Compound; Space group; Theory; Remark; Result; experiment
monoclinic Au2Sc2SnS4; Pm, monoclinic; r2SCAN+rVV10; -; "mass per unit volume 6.22 g/cc; decomposition energy (negative if stable) 69 meV atom⁻¹; cohesive energy 4.81 eV per atom; DOS at the Fermi level 0.08 per eV per atom"; -
cubic Fe7Co8Sn; Pm-3m, cubic; r2SCAN, harmonic; -; "min ω_opt(Γ) (r2SCAN, < 0 if imaginary) 145 cm^-1; highest Γ-point phonon frequency without LO-TO splitting (r2SCAN) 318 cm^-1; ω_min at cell-doubling q-points (r2SCAN, negative if imaginary) 108 cm^-1; largest imaginary phonon frequency (r2SCAN, given as negative, 0 if none) 0 cm^-1; maximum phonon wavenumber at the r2SCAN level 319 cm^-1; r²SCAN mean phonon frequency 220 cm^-1"; -
triclinic InTiO; P1, triclinic; r2SCAN; -; "mass per unit volume 6.22 g/cc; cohesive energy 5.12 eV per atom; DOS at the Fermi level 0.27 per eV per atom"; -
triclinic BaLaCuF7; P1, triclinic; r2SCAN; -; volume per atom 14.5 Å³ per atom; -
rhombohedral Bi3InO6; R-3, rhombohedral; HSE06; -; computed band-gap energy 3.38 eV; -
Mg3NiU2Ru3SbO20; Cmm2; r2SCAN; -; formation enthalpy -2.13 eV per atom; -
orthorhombic UTi (111) surface; Pmma, orthorhombic; PBEsol; -; workfunction 3.88 eV; -
tetragonal Zn5CoMo6O24; P-4m2, tetragonal; r2SCAN+U; -; volume per atom 30.2 Å³ per atom; -
vacancy-ordered double perovskite Cs2SnBr6; -; HSE06; -; computed band-gap energy 2.36 eV; -
cubic Sm16AsS15; Im-3m, cubic; r2SCAN; 4f levels left out; computed band-gap energy 0.00 eV; -
monoclinic Cu2Co3O5; Pc, monoclinic; r2SCAN+U; -; computed minimum direct band gap 1.57 eV; -
AlRhZrO5; Cc; r2SCAN; -; "mass per unit volume 6.06 g/cc; decomposition energy (negative if stable) 55 meV atom⁻¹; cohesive energy 6.29 eV per atom"; -
orthorhombic Ba2Sb2Te5; P212121, orthorhombic; HSEsol; -; volume per atom 35.4 Å³ per atom; -
TaFeC; P4/mmm; r2SCAN; -; magnetic moment 0.00 μ_B/atom; -
monoclinic NbNi3P3; P21/m, monoclinic; r2SCAN+rVV10; -; magnetic moment 0.00 μ_B/atom; -
Mg2Sc2O5; C2/m; r2SCAN; -; volume per atom 11.1 Å³ per atom; -
trigonal ZnPtCrO3; P3m1, trigonal; r2SCAN+U; the magnetic order is undecided; "maximum on-site magnetic moment 2.47 μ_B; μ0M 0.51 T; spin polarization ratio at the Fermi energy (absolute value) 4 %; lowest energy among non-FM spin configurations, referenced to FM 0.0 meV per magnetic atom"; -
tetragonal Mn2PdBi2; I4/mmm, tetragonal; r2SCAN+rVV10; -; magnetic moment 0.00 μ_B/atom; -
orthorhombic FeO; Immm, orthorhombic; PBEsol+DMFT at 600 K, paramagnetic; -; "largest unscreened (instantaneous) local moment along one axis within DMFT 3.87 μ_B; maximum persistent local magnetic moment along one axis in the paramagnetic state (DMFT) 3.85 μ_B; computed energy gap of the paramagnetic state from dynamical mean-field theory 2.3 eV"; -
monoclinic Ca2MgS3; C2/m, monoclinic; r2SCAN; -; computed band-gap energy 3.05 eV; -
tetragonal CaMg4Te5; I-4, tetragonal; r2SCAN+rVV10; -; bulk modulus K 36 GPa; -
Au2HgIn; Pmmn; r2SCAN+rVV10; -; "mass per unit volume 13.39 g/cc; decomposition energy (negative if stable) 7 meV atom⁻¹; cohesive energy 2.89 eV per atom; DOS at the Fermi level 0.31 per eV per atom"; -
monoclinic Co3RhSi2; P21/m, monoclinic; r2SCAN; -; formation enthalpy -0.41 eV per atom; -
sinhalite (MgAlBO4); -; AFQMC on the volume (with the RPA's size correction); -; "B0 (AFQMC) 179 GPa; AFQMC atomic volume 8.69 Å³ per atom; AFQMC volume correction 0.5 %"; volume = 8.66 Å³/atom (diffraction)